Relaxed structures from a DFT study of La on C's site in Si2CN4 (Aea2)

They can include metastable forms and reference structures, such as a clean host or a free molecule. Learned potentials proposed many of the starting structures, and made any amorphous part.

A periodic cell (C11LaN48Si24, charge +3), relaxed in DD-RSH-CAM:
84
Lattice="10.9346 0 0 5.4673 -6.963 -7.2743 5.4673 6.963 -7.2743" pbc="T T T"
C 16.381 0.016 -14.319
N 10.938 0.152 -13.973
N 19.349 -1.195 -11.993
C 13.664 0.006 -11.879
C 19.137 -0.023 -11.942
N 18.911 1.144 -11.857
N 13.493 1.184 -11.878
N 13.842 -1.172 -11.843
Si 7.685 -4.07 -9.676
Si 13.125 -4.109 -9.664
Si 10.418 -2.792 -9.673
Si 15.861 -2.802 -9.676
Si 11.439 2.811 -9.688
Si 16.976 2.755 -9.708
Si 8.747 4.115 -9.693
Si 14.158 4.134 -9.671
N 10.752 -1.162 -9.469
C 10.932 0.014 -9.473
N 16.187 -1.163 -9.446
C 16.373 0.005 -9.428
N 11.111 1.192 -9.423
N 16.546 1.191 -9.349
N 11.634 -3.754 -8.911
N 17.112 -3.736 -8.927
N 8.918 -3.189 -8.907
N 14.384 -3.238 -8.903
N 7.487 3.238 -8.907
N 12.94 3.23 -8.905
N 10.227 3.783 -8.919
N 15.732 3.772 -8.91
N 5.71 -5.861 -7.394
Si 7.723 2.793 -7.254
Si 13.027 2.751 -7.259
Si 15.761 3.563 -7.253
Si 6.02 -4.072 -7.249
Si 11.461 -4.145 -7.244
Si 8.747 -2.807 -7.238
Si 14.19 -2.84 -7.241
Si 10.377 4.176 -7.249
C 8.231 -0.006 -7.053
C 13.625 -0.038 -7.075
N 13.41 1.138 -7.067
N 8.063 1.174 -7.07
N 11.091 -5.771 -7.026
N 8.404 -1.18 -6.986
N 13.847 -1.203 -7.037
N 10.732 5.8 -7.041
N 7.516 -3.766 -6.488
N 12.971 -3.789 -6.494
N 10.248 -3.178 -6.481
N 15.696 -3.223 -6.481
N 6.186 3.12 -6.46
N 11.579 3.195 -6.486
N 14.321 3.638 -6.478
N 8.874 3.793 -6.488
Si 7.67 -4.156 -4.815
Si 13.144 -4.184 -4.838
Si 4.932 -2.831 -4.817
Si 10.401 -2.842 -4.824
Si 6.007 2.776 -4.751
Si 11.45 2.857 -4.82
Si 14.206 4.135 -4.812
Si 8.719 4.17 -4.816
C 10.932 -0.001 -4.655
N 5.238 -1.191 -4.576
C 5.458 -0.023 -4.594
N 5.668 1.151 -4.558
N 11.117 1.17 -4.588
N 10.773 -1.185 -4.465
N 6.169 -3.758 -4.068
N 11.638 -3.769 -4.067
N 3.426 -3.227 -4.07
N 7.511 3.195 -4.055
N 12.96 3.207 -4.067
N 4.766 3.741 -4.061
N 10.222 3.765 -4.059
N 8.897 -3.187 -4.048
C 2.848 0.035 -2.257
N 2.834 -1.17 -2.208
C 8.213 0.005 -2.176
N 2.519 1.181 -2.208
N 7.97 1.153 -2.195
N 8.656 -1.133 -2.093
La 11.175 -0.468 -1.813

A periodic cell (C11LaN48Si24, charge +1, net moment 2 μB), relaxed in DD-RSH-CAM:
84
Lattice="10.9346 0 0 5.4673 -6.963 -7.2743 5.4673 6.963 -7.2743" pbc="T T T"
C 16.407 0.002 -14.372
La 10.945 -0.004 -12.422
N 19.424 -1.176 -12.009
C 13.739 0.03 -11.971
C 19.076 -0.025 -11.97
N 13.394 1.181 -12.007
N 13.848 -1.155 -11.923
N 18.959 1.157 -11.918
Si 13.166 -4.162 -9.717
Si 7.667 -4.14 -9.708
Si 10.423 -2.861 -9.726
Si 15.872 -2.811 -9.723
Si 16.942 2.807 -9.723
Si 11.456 2.861 -9.727
Si 14.211 4.14 -9.708
Si 8.713 4.162 -9.715
N 10.771 -1.18 -9.571
N 11.109 1.179 -9.586
N 16.157 -1.164 -9.527
C 10.94 0 -9.492
C 16.408 -0.002 -9.539
N 16.659 1.16 -9.528
N 11.657 -3.767 -8.962
N 17.127 -3.691 -8.96
N 8.928 -3.208 -8.977
N 14.379 -3.21 -8.961
N 7.5 3.206 -8.961
N 12.95 3.208 -8.978
N 15.686 3.688 -8.964
N 10.222 3.766 -8.962
Si 11.487 -4.154 -7.293
Si 5.981 -4.016 -7.284
Si 8.778 -2.798 -7.313
Si 14.186 -2.796 -7.304
Si 7.695 2.797 -7.304
Si 13.102 2.798 -7.314
Si 15.895 4.017 -7.287
Si 10.395 4.158 -7.294
N 11.142 -5.787 -7.064
N 8.494 -1.157 -7.131
N 13.697 -1.199 -7.122
C 8.322 0.019 -7.141
C 13.556 -0.02 -7.142
N 8.178 1.198 -7.121
N 13.385 1.157 -7.134
N 10.737 5.792 -7.072
N 5.401 -5.525 -6.86
N 5.552 5.522 -6.863
N 12.996 -3.789 -6.538
N 7.518 -3.667 -6.549
N 10.264 -3.205 -6.54
N 15.708 -3.014 -6.536
N 6.174 3.023 -6.536
N 11.617 3.208 -6.54
N 14.36 3.671 -6.548
N 8.887 3.791 -6.54
Si 7.672 -4.073 -4.903
Si 13.128 -4.124 -4.873
Si 4.914 -2.766 -4.856
Si 10.415 -2.808 -4.874
Si 6.031 2.772 -4.855
Si 11.467 2.812 -4.874
Si 8.754 4.128 -4.874
Si 14.207 4.078 -4.903
C 10.941 0.002 -4.664
N 10.749 -1.174 -4.647
N 11.133 1.178 -4.645
N 5.26 -1.166 -4.492
C 5.471 0.004 -4.521
N 5.681 1.175 -4.485
N 6.142 -3.781 -4.142
N 11.633 -3.769 -4.117
N 3.428 -3.22 -4.105
N 8.908 -3.198 -4.111
N 7.517 3.225 -4.107
N 12.973 3.205 -4.109
N 4.803 3.789 -4.142
N 10.247 3.772 -4.119
N 8.03 1.163 -2.256
N 2.912 -1.165 -2.244
N 8.44 -1.184 -2.183
C 2.706 0.008 -2.237
C 8.242 -0.009 -2.236
N 2.511 1.185 -2.196

A periodic cell (C11LaN48Si24, charge -1), relaxed in DD-RSH-CAM:
84
Lattice="10.9346 0 0 5.4673 -6.963 -7.2743 5.4673 6.963 -7.2743" pbc="T T T"
C 10.965 -0.031 -14.402
C 16.348 0.11 -14.424
N 18.903 1.222 -12.006
N 13.792 -1.166 -11.922
C 13.65 0.015 -11.941
N 13.464 1.194 -11.918
La 9.831 0.388 -11.738
N 9.484 -1.836 -11.202
Si 10.232 -2.808 -9.932
Si 7.591 -4.167 -9.692
Si 13.072 -4.052 -9.702
Si 15.833 -2.755 -9.713
Si 11.454 2.85 -9.657
Si 16.914 2.87 -9.745
Si 8.713 4.184 -9.742
Si 14.187 4.224 -9.692
N 16.219 -1.126 -9.504
C 16.395 0.054 -9.529
N 11.106 1.22 -9.45
N 16.553 1.234 -9.492
C 10.967 0.029 -9.181
N 10.737 -1.118 -9.079
N 11.58 -3.61 -9.01
N 14.324 -3.112 -8.963
N 7.478 3.263 -8.978
N 10.217 3.817 -8.958
N 17.021 -3.743 -8.944
N 8.843 -3.291 -8.935
N 12.955 3.289 -8.931
N 15.685 3.796 -8.938
Si 11.399 -4.012 -7.359
Si 5.944 -4.124 -7.287
Si 8.67 -2.813 -7.319
Si 14.146 -2.758 -7.287
N 8.194 1.204 -7.271
Si 7.705 2.822 -7.342
Si 13.117 2.886 -7.264
Si 15.891 4.071 -7.256
Si 10.388 4.247 -7.295
N 11.045 -5.678 -7.191
C 8.213 0.012 -7.203
N 8.242 -1.177 -7.114
N 13.967 -1.085 -7.052
C 13.671 0.067 -7.079
N 13.381 1.225 -7.072
N 10.697 5.888 -7.086
N 5.597 -5.801 -7.005
N 5.333 5.755 -7.049
N 12.87 -3.616 -6.559
N 7.437 -3.75 -6.514
N 15.636 -3.232 -6.52
N 10.153 -3.148 -6.527
N 6.192 3.104 -6.543
N 11.619 3.303 -6.532
N 14.396 3.736 -6.477
N 8.888 3.805 -6.546
N 6.384 0.83 -4.986
Si 13.068 -4.171 -4.898
Si 4.883 -2.854 -4.852
Si 10.34 -2.758 -4.872
Si 6.124 2.51 -4.896
Si 11.43 2.872 -4.878
Si 8.711 4.154 -4.874
Si 7.636 -4.124 -4.85
C 5.846 -0.213 -4.797
N 10.626 -1.105 -4.66
C 10.803 0.071 -4.721
N 10.966 1.25 -4.745
Si 14.426 3.756 -4.736
N 5.346 -1.271 -4.579
N 6.093 -3.865 -4.099
N 11.571 -3.658 -4.11
N 3.381 -3.143 -4.122
N 8.831 -3.145 -4.088
N 12.925 3.127 -4.099
N 7.515 3.198 -4.12
N 10.221 3.833 -4.109
N 4.747 2.828 -4.018
N 2.933 -1.148 -2.203
N 8.411 -1.09 -2.192
C 2.633 0.002 -2.195
C 8.181 0.086 -2.203
N 7.963 1.255 -2.166
N 2.304 1.142 -2.123

A periodic cell (C11LaN48Si24, charge +2, atomic moments summing to 0.6 μB), relaxed in r2SCAN with forces of up to 0.11 eV/Å left:
84
Lattice="10.9346 0 0 5.4673 -6.963 -7.2743 5.4673 6.963 -7.2743" pbc="T T T"
C 16.413 0.066 -14.294
C 10.947 -0.078 -14.036
N 19.188 -1.226 -11.877
C 19.137 -0.012 -11.886
N 19.096 1.203 -11.86
N 13.951 -1.173 -11.77
C 13.717 0.009 -11.804
N 13.475 1.191 -11.78
Si 7.803 -4.547 -9.728
Si 13.168 -4.062 -9.698
Si 16.012 -2.902 -9.677
Si 10.383 -2.781 -9.701
Si 17 2.791 -9.689
Si 11.381 2.903 -9.682
Si 14.201 4.136 -9.696
Si 8.702 4.477 -9.72
N 16.511 -1.295 -9.368
N 10.532 -1.105 -9.426
C 16.617 -0.083 -9.409
C 10.759 0.087 -9.422
N 16.738 1.128 -9.395
N 10.965 1.282 -9.365
N 17.128 -4.132 -8.969
N 8.919 -3.426 -8.958
N 12.937 3.254 -8.953
N 10.231 4.028 -8.966
N 11.688 -3.638 -8.945
N 14.465 -3.213 -8.946
N 7.524 3.411 -8.944
N 15.746 3.793 -8.95
Si 11.508 -4.085 -7.291
Si 8.726 -2.872 -7.318
Si 14.25 -2.81 -7.281
Si 7.74 2.847 -7.304
Si 13.12 2.822 -7.294
Si 10.41 4.248 -7.256
Si 6.037 -4.195 -7.223
N 8.323 -1.223 -7.179
C 8.231 -0.014 -7.213
N 8.148 1.196 -7.207
Si 15.884 4.025 -7.231
N 11.127 -5.713 -7.121
N 13.935 -1.173 -7.058
C 13.687 0.005 -7.1
N 13.43 1.183 -7.085
N 5.346 5.7 -6.986
N 5.654 -5.85 -6.869
N 10.765 5.845 -6.865
N 7.538 -3.828 -6.499
N 13.017 -3.752 -6.515
N 10.253 -3.159 -6.539
N 15.754 -3.209 -6.525
N 6.203 3.112 -6.521
N 11.626 3.227 -6.541
N 14.365 3.74 -6.51
N 8.917 3.817 -6.5
Si 10.405 -2.896 -4.866
Si 4.951 -2.763 -4.855
Si 11.511 2.818 -4.887
Si 7.653 -4.155 -4.806
Si 13.191 -4.125 -4.833
C 10.91 -0.04 -4.843
Si 6.042 2.832 -4.823
Si 14.194 4.109 -4.821
Si 8.802 4.167 -4.82
N 11.022 1.156 -4.719
N 5.392 -1.156 -4.642
N 10.816 -1.228 -4.579
C 5.518 0.041 -4.592
N 5.66 1.232 -4.472
N 6.129 -3.762 -4.089
N 11.639 -3.822 -4.099
N 8.892 -3.172 -4.092
N 3.4 -3.019 -4.102
N 13.046 2.991 -4.099
N 7.566 3.205 -4.098
N 10.322 3.745 -4.078
N 4.815 3.84 -4.115
N 2.555 0.643 -2.387
N 2.488 -0.719 -2.289
N 8.625 -1.116 -2.177
C 8.196 0.033 -2.197
N 7.982 1.212 -2.153
La 11.191 -0.113 -2.147
